compound  space group  system  method  calculated band gap [eV]  expt.
CaMnO3  Cmcm, #63  -  HSE06  2.81  CaMnO3 (Pnma): optical gap 1.55 eV (at room temperature, from the onset of optical conductivity)
PtPd3Te2Se6  P1, #1  -  WC  0.00  -
Ag3AsO3  R3c, #161  -  HSE06@PBE  2.80  -
CoVAl  I4mm, #107  -  LDA (VWN)  0.00  -
trigonal BaSi2  P-3m1  -2% uniaxial strain along [1-100]  WC  0.00  unstrained BaSi2 (Pnma): band gap 1.3 eV
ZrNbSi2P2  P4mm  -  HSE06  0.00  -
NiTeO  P4/nmm, #129  -  PBEsol  0.00  -
B2 NiMn  Pm-3m, #221  -2% [001] uniaxial strain  v2-sregTM  0.00  unstrained NiMn (L1_0, P4/mmm): band gap 0 eV (a metal, no gap)